Nb3W (P4/mmm) by DFT-PBEsol -> density of electronic states g(E) within roughly 0.2 eV on either side of the Fermi level 1.085 states/eV per atom, average Fermi velocity 5.611 10⁵ m/s, arithmetic mean of the Voigt and Reuss shear moduli 39.91 GPa, Hill-averaged Young's modulus 112.7 GPa, elastic stiffness c11 266.7 GPa, elastic stiffness c12 209.5 GPa
FeMn3 (Pm-3m) by DFT-r2SCAN (remark: doubtful) -> volume 10 Å³ per atom
BaNiS2 (P4/nmm), +2% uniaxial strain along [110] by RPBE (remark: doubtful) -> density of electronic states g(E) within roughly 0.2 eV on either side of the Fermi level 0.492 states/eV per atom
B2 AlNi (Pm-3m), -1.6% biaxial strain in the (111) plane by DFT-PBE -> minimum optical phonon frequency ω_min at the Γ point (imaginary modes negative) 287.2 cm-1
Au2K3O2Rb3 (P-4m2) by DFT-PBE -> E_f -0.7 eV per atom
BiC2Nb (P63mc), at 1 GPa by r²SCAN+D3(BJ)-ATM -> conduction-band effective mass 0.41 m_0
O4SiTi (P-6m2), +1% uniaxial strain along [11-20], other dimensions held by PET-OMat-S (machine-learned potential) -> ΔE vs. the undeformed cell 0.985 meV/atom, uniaxial stress (tension positive) 1.501 GPa
IrO4Rh (Pmn21), +1.5% uniaxial strain along [100] by RPBE -> density of electronic states g(E) within roughly 0.4 eV on either side of the Fermi level 0.514 states/eV per atom
S2SiTa2, free-standing 2D crystal by DFT-PBEsol -> density of electronic states g(E) within roughly 0.2 eV on either side of the Fermi level 0.351 states/eV per atom, mean 2D Young's modulus 103.0 N/m
Co2Fe2NiPt (Amm2) by EAM (force field) -> minimum optical phonon frequency ω_min at the Γ point (imaginary modes negative) 68.77 cm-1
AsCdGeP (R3m), -1% uniaxial strain along [0001] by DFT-PBEsol -> volume 24 Å³ per atom
O2Ru (I41/amd) by MACE-MPA-0 (machine-learned potential) -> volume 13 Å³ per atom [lab value: O2Ru (P42/mnm): volume = 10.46 Å³/atom (diffraction)]
Se2Si (I-42d), on the lattice of GeSe2 by DFT-PBE -> hole conductivity effective mass (directional harmonic mean) 1.229 m_0, arithmetic mean of the Voigt and Reuss shear moduli 12.54 GPa, Hill-averaged Young's modulus 28.71 GPa, elastic stiffness c11 28.84 GPa, elastic stiffness c12 -3.76 GPa
GeO6Si2 (C222), -1.6% biaxial strain in the (001) plane by DFT-PBEsol -> ΔE vs. the undeformed cell 2.824 meV/atom, mean in-plane stress σ∥ (positive = tensile) -1.844 GPa
NiP4Sn3 (I-42m), at 4 GPa by DFT-PBE (remark: doubtful) -> density of electronic states g(E) within roughly 0.2 eV on either side of the Fermi level 0.066 states/eV per atom
CdO3Zn2 (Cm) by MACE-MPA-0 (machine-learned potential) -> volume 14 Å³ per atom